First-principles data

TlO(OH) [P2₁/c], (010) facet by r2SCAN+rVV10 → IP 7.02 eV
In₂S [P6₃/mmc] by r2SCAN+rVV10 → net magnetic moment μ 0.00 μB per atom
HfZrN₂IBr [Pm] by HSEsol → heat of formation -1.76 eV/atom
(010) LuAlO₃ surface [Pnma] by r2SCAN → γ_surf 1.75 J/m²
Dy2O3 [R-3m] by r2SCAN → mean atomic volume 13.5 Å3/atom [lab value: Dy2O3 (Ia-3): volume = 15.01 Å³/atom (diffraction)]
LaYI₄Br₂ [C2] by r2SCAN+U, at the ground state's structure → estimated depth of the Ce³⁺ 5d level below the conduction band edge 0.68 eV
AgHf₄C₂S₄ [P2/m] by r2SCAN → net magnetic moment μ 0.00 μB per atom
NaSr₅GeSe₅ [Cm] by r2SCAN → heat of formation -1.97 eV/atom
KCrP [P4/nmm], compare: mixture by LDA against the same mixture relaxed again → E(compound) − E(competing-phase mixture) in DFT-LDA -51 meV per atom
(100) Zr₃N₄ surface [I4₁32] by r2SCAN (remark: on (100), C next to Zr, H to N and Zr) → CH₄ dissociation barrier starting from the gas-phase molecule at the r2SCAN level 0.76 eV, energy barrier for CH₄ dissociation from the molecularly adsorbed state (r²SCAN) 0.94 eV, transition-state energy E_TS for dissociative adsorption of CH₄ (r²SCAN) 0.76 eV
Pb₇SnTe₈ [Fm-3m], neutral Va_Te by r2SCAN+rVV10 → change in total supercell magnetisation on introducing a vacancy 0.00 μB
Na₂Ge₂O₅ [Ima2] by HSE06 → computed band gap 2.16 eV